First-principles data

* B2NP (P-3m1): PET-OMAD-S (machine-learned potential) (remark: doubtful: it includes the strain energy of another functional's geometry) formation energy 1.03 eV/atom
* trigonal C1 Ge1 Sn2 (P3m1): PET-MAD-S 1.6 (machine-learned potential) formation energy 0.62 eV/atom
* orthorhombic Ba3 Nb1 O9 Ti2 (Cmmm): optB88-vdW (remark: doubtful: it includes the strain energy of another functional's geometry) formation energy -3.37 eV/atom
* tetragonal ordered Zr0.5Ti0.5C (P4/mmm): DFT-PBEsol (remark: doubtful: it includes the strain energy of another functional's geometry) formation energy -0.82 eV/atom
* tetragonal Cr2 Ta1 W2 (I4/mmm): DFT (LDA) formation energy 0.08 eV/atom
* hexagonal Se1 Te1 Zr1 (P63mc): rVV10 formation energy -0.95 eV/atom
* monoclinic Ge8 Pd5 Pt3 (Pm): DFT-r2SCAN (remark: doubtful: it includes the strain energy of another functional's geometry) formation energy -0.44 eV/atom
* orthorhombic Al1 Ga3 N3 Sb1 (Pmm2): rSCAN (remark: doubtful: it includes the strain energy of another functional's geometry) formation energy -0.49 eV/atom
* orthorhombic Ge1 O2 (Ima2): DFT-PBE (remark: doubtful: it includes the strain energy of another functional's geometry) formation energy -1.54 eV/atom; vs measured: Ge1 O2 (phase not stated): formation enthalpy = -131.7 kcal/mol (298 K)
* tetragonal Lu1 O6 Sc2 Y1 (P4/mmm): DFT-PBEsol formation energy -3.11 eV/atom
* hexagonal Pt1 Si1 (P63mc): PET-OMat-S (machine-learned potential) (remark: doubtful: it relaxed to a cell whose proportions differ from the given one's by over 8%) formation energy -0.40 eV/atom; vs measured: Pt1 Si1 (Pnma): formation enthalpy = -120 kJ/mol (298.15 K)
* NASICON-type RbSn2P3O12: PBEsol+D3 (remark: doubtful: it includes the strain energy of another functional's geometry) formation energy -2.08 eV/atom